First-principles data

Q: What does DFT-PBEsol give for Ba2TiVS6 in P-3m1, trigonal (+2.25% (0001) biaxial strain)?
A: The cell length a is 6.811 Å, the cell parameter along the c axis is 5.533 Å, the ρ is 4.226 g/cc, the mean nearest-neighbour distance is 2.572 Å, the distance from barium to the closest atom in its first coordination shell is 3.357 Å and the largest Ba–ligand distance in the first coordination shell is 3.449 Å.

Q: What does MACE-MPA-0 (machine-learned potential) give for AuSbSe2 in R3m, rhombohedral?
A: The E_f is -0.08 eV per atom.

Q: What does MACE-MPA-0 (machine-learned potential) give for LiNiAl2 in Fm-3m, cubic?
A: The lowest optical phonon frequency at Γ (imaginary shown as negative) is 205.9 cm^-1.

Task: estimate the DFT-r2SCAN result for TaNb2CN2 in Imm2, orthorhombic (+3% (001) biaxial strain).
Answer: cell length a 3.212 Å, b lattice parameter 4.519 Å, cell parameter along the c axis 9.371 Å, ρ 9.931 g/cc, mean nearest-neighbour distance 2.204 Å and distance from carbon to the closest atom in its first coordination shell 2.144 Å

Task: estimate the PW91 result for CoAg3Cu2Sn6 in P-3m1, trigonal.
Answer: DOS within ~0.4 eV of EF 0.455 states/eV per atom

Task: estimate the GFN1-xTB (tight binding) result for a sheet of Pt2SSe3 (+2% biaxial strain in its plane).
Answer: E(ε) − E(0) 6.858 meV per atom and average in-plane stress σ2D (+ tensile, − compressive) 1.365 N/m

Q: What does DFT-PBEsol give for tetrataenite (FeNi)?
A: The E_f is -0.06 eV per atom.

Task: estimate the DFT-PBEsol result for InGaSb2 in P3m1, trigonal (remark: doubtful).
Answer: Voigt–Reuss–Hill shear modulus 24.49 GPa, VRH Young's modulus 62.37 GPa, C11 80.67 GPa, C12 30.86 GPa, C13 23.01 GPa and C33 98.30 GPa

Task: estimate the HSEsol result for Pb2Hg2Se3Te in Pm, monoclinic.
Answer: calculated minimum direct band gap 1.230 eV

Task: estimate the DFT-PBEsol result for Hf2CP in R-3m, rhombohedral.
Answer: DOS within ~0.2 eV of EF 0.296 states/eV per atom and avg. Fermi velocity vF 7.064 10⁵ m/s

Task: estimate the DFT-PBE result for In3AlP2As2 in R3m.
Answer: ρ 4.580 g/cc, mean nearest-neighbour distance 2.546 Å, cell length a 4.212 Å, cell parameter along the c axis 41.29 Å and mean distance between the indium site and the 4 closest atoms 2.599 Å

Q: What does DFT-r2SCAN give for TiMo in R-3m?
A: The volume is 16.2 Å3/atom.

Task: estimate the DFT-PBE result for an isolated sheet of LaBr2 (in-plane εxx = εyy = +1%).
Answer: calculated bandgap energy 0.00 eV

Task: estimate the DFT-PBEsol result for TaMo2WAs6 in Cm, monoclinic (+1.5% axial strain in the [010] direction).
Answer: calculated bandgap energy 0.00 eV

Q: What does DFT-PBEsol give for HfTi3Si4 in Pm, monoclinic (-3% axial strain in the [100] direction)?
A: The cell length a is 4.884 Å, the b lattice parameter is 3.672 Å, the cell parameter along the c axis is 6.631 Å, the ρ is 6.067 g/cc, the mean nearest-neighbour distance is 2.469 Å and the distance from hafnium to the closest atom in its first coordination shell is 2.560 Å.

Q: What does DFT-r2SCAN give for Ga3P2As in Cm?
A: The average electron effective mass is 0.18 m₀.

Task: estimate the DFT-PBE result for 4H hexagonal Ag (+6.75% shear, axes [1-100] and [0001]).
Answer: calculated bandgap energy 0.00 eV
Measurements on unstrained Ag (phase not stated) find a band gap of 0 eV (a metal, no gap).

Task: estimate the DFT-r2SCAN result for C15 TaV2 in Fd-3m, cubic.
Answer: volume 14.9 Å3/atom
In the lab, it shows a volume of 15.29 Å³/atom (diffraction).

Q: What does DFT-PBEsol give for VRu2TaO8 in Cmm2, orthorhombic (fixed VNb2TaO8 cell)?
A: The DOS within ~0.4 eV of EF is 0.448 states/eV per atom, the spin polarisation in the vicinity of the Fermi level is -1.88 % and the largest local spin magnetic moment μ_spin is 0.280 μ_B.

Task: estimate the optB88-vdW result for Cu2H2OS in Pm, monoclinic (+0.8% (001) biaxial strain) (remark: doubtful: it relaxed to a cell whose proportions differ from the given one's by over 8%).
Answer: E(ε) − E(0) 0.215 meV per atom and average in-plane stress (tensile positive) 0.395 GPa

Q: What does PBE0@PBE give for B4N3P in Cm, monoclinic?
A: The calculated bandgap energy is 2.97 eV.

Q: What does DFT-PBEsol give for HfTiSi4 in Amm2, orthorhombic (+1.5% axial strain in the [100] direction)?
A: The volume is 15.1 Å3/atom.

Task: estimate the DFT (LDA) result for Bi2Se3 in Pnma, orthorhombic (-3% (010) biaxial strain).
Answer: orientationally averaged effective hole mass (harmonic average) 0.341 m₀, E(ε) − E(0) 9.963 meV per atom and average in-plane stress (tensile positive) -2.064 GPa
Experimentally, Bi2Se3 (R-3m) has a hole mass of 0.25 m_e (1e+19 carriers per cm³, density-of-states, p-type, approximate).

Q: What does DFT-PBEsol give for Ti5Nb in Pmm2, orthorhombic?
A: The E_f is 0.02 eV per atom.